{"formula": "monoclinic benzene (C6H6)", "sg": "P21/c", "case": "at 2 GPa", "xc": "HSE06+D3", "calculated smallest direct gap [eV]": 5.251}
{"formula": "monoclinic YLuO4", "sg": "Cm", "xc": "HSE06", "calculated smallest direct gap [eV]": 5.939, "hole mass (harmonic mean over directions) [m_e]": 1.835}
{"formula": "orthorhombic C10H4F2O2Se", "sg": "Pnma", "xc": "LDA", "calculated smallest direct gap [eV]": 3.297}
{"formula": "C10H6Ga2F4N4", "sg": "C2/m", "xc": "r2SCAN+D3(BJ)", "calculated smallest direct gap [eV]": 4.171}
{"formula": "Mg14Si5O24", "sg": "Pbam", "xc": "AM05", "calculated smallest direct gap [eV]": 4.734}
{"formula": "tetragonal AgH4WNS4", "sg": "I-4", "xc": "TASK", "calculated smallest direct gap [eV]": 2.490}
{"formula": "monoclinic Zn3MgO4", "sg": "Pm", "case": "+1.5% [001] uniaxial strain", "xc": "GW (G₀W₀@PBE)", "calculated smallest direct gap [eV]": 2.557, "measured": "Mg0.25Zn0.75O (alloy, wurtzite, P63mc): band gap = 3.8 eV (film, 300 K, optical absorption)"}
{"formula": "orthorhombic NbNa3S2Se2", "sg": "Cmm2", "xc": "RS-DDH", "calculated smallest direct gap [eV]": 5.280}